Compound	Symmetry	expt.	Functional	Atomic volume [Å^3/atom]
Ta2Mn3Fe	Cmcm, orthorhombic	-	DFT-r2SCAN	14
Ag2Cu2O(SeO4)	P4/mbm	-	r2SCAN+rVV10	12
TaMn	P4/nmm, tetragonal	-	DFT-r2SCAN	16
Y4Cu2MnFeO10	Pm, monoclinic	-	r2SCAN+U	14
Ge3N4	Fddd	-	DFT-r2SCAN	14
Cu3Ga2Sb3	P3, trigonal	-	r2SCAN+rVV10	22
Al2Te5	C2/m	-	r2SCAN+rVV10	32
MnCo2Ga4	P4/mmm, tetragonal	-	DFT-r2SCAN	13
CrRuO5	P21/c, monoclinic	-	r2SCAN+rVV10	10
Ba3Zn2O5	P21/c	-	DFT-r2SCAN	17
BaMoO3	P4/mmm, tetragonal	-	r2SCAN+U	14
SrMnGeO5	Pbam, orthorhombic	-	r2SCAN+U	12
BaFe4O7	P63/m, hexagonal	volume 13.27 Å³/atom (diffraction)	DFT-r2SCAN	13
WAl2As4	P1, triclinic	-	r2SCAN+rVV10	20
MgAs2O6	P-31m, trigonal	-	r2SCAN+U	10
ZrTa2O7	R-3m, rhombohedral	-	r2SCAN+rVV10	11
ordered Sr0.8Ca0.2FeO3	P4/m, tetragonal	-	DFT-r2SCAN	11
AlVO2(BO3)	P-1, triclinic	-	r2SCAN+U	9
HfW4O12	P-1, triclinic	-	DFT-HSE06	12
NbVO4F2	P-1	-	r2SCAN+rVV10	12
YCo4Al	Cmmm, orthorhombic	-	DFT-r2SCAN	15
In2N	P4/nmm	-	DFT-r2SCAN	20
LuGaO	Cmcm	-	DFT-r2SCAN	17
Ca3Fe2(SeO3)6	R-3c, rhombohedral	-	r2SCAN+U	14
SrLuAgTe3	Cmcm, orthorhombic	-	r2SCAN+rVV10	30
Cu2In2O5	Pna21, orthorhombic	volume 11.85 Å³/atom (diffraction)	DFT-r2SCAN	12
MgVN2	P21/c	-	r2SCAN+rVV10	12
Cu2Sn3SiN4	P21	-	r2SCAN+rVV10	19
DyV2O4	I41md, tetragonal	-	r2SCAN+U	12
BaSnSb2S6	Pmn21	-	DFT-r2SCAN	25
NbSiO4	P1, triclinic	-	DFT-r2SCAN	14
In4B	R-3m, rhombohedral	-	DFT-r2SCAN	24